CsPb(CO3)F (P-6m2): calculated and measured properties

### Band gap
| source | value | notes |
|---|---|---|
| experiment | 4.1 eV | experimental value quoted from Tran et al. 2014 |
| experiment | 4.15 eV | - |
| HSEsol | 4.62 eV | calculated |
| r2SCAN-L | 3.74 eV | calculated |
| HSE06 hybrid DFT | 4.71 eV | calculated |
| DFT (PBEsol) | 3.39 eV | calculated |
| DD-r2SCANH with spin-orbit coupling | 5.45 eV | calculated |
| mBJ | 5.22 eV | calculated |
| SCAN | 3.86 eV | calculated |
| LAK | 4.03 eV | calculated |
| DFT-LDA | 3.27 eV | calculated |
| r2SCAN meta-GGA | 3.98 eV | calculated |
| vdW-DF2 | 3.45 eV | calculated |
| GW (G0W0 from HSE06) | 5.81 eV | calculated |
| vdW-DF-cx | 3.52 eV | calculated |
| PBEsol0 | 5.41 eV | calculated |

### Highest zone-center phonon (calculated without LO-TO splitting)
| source | value | notes |
|---|---|---|
| experiment | 1407 cm⁻¹ | vibrational spectroscopy |
| DFT (PBEsol) | 1411 cm⁻¹ | calculated |
| PET-OMat-S (machine-learned potential) | 1387 cm⁻¹ | calculated |
| r2SCAN meta-GGA | 1425 cm⁻¹ | calculated |
| HSE06 hybrid DFT | 1467 cm⁻¹ | calculated |
| DFT-LDA | 1449 cm⁻¹ | calculated |
| PBEsol0 | 1493 cm⁻¹ | calculated |
| PBEsol+SOC | 1407 cm⁻¹ | calculated |

### Lattice constant a
| source | value | notes |
|---|---|---|
| experiment | 5.389 Å | 293 K, diffraction |
| experiment | 5.393 Å | single crystal, 213 K, single-crystal X-ray diffraction |
| r2SCAN meta-GGA | 5.414 Å | calculated |
| HSE06 hybrid DFT | 5.442 Å | calculated |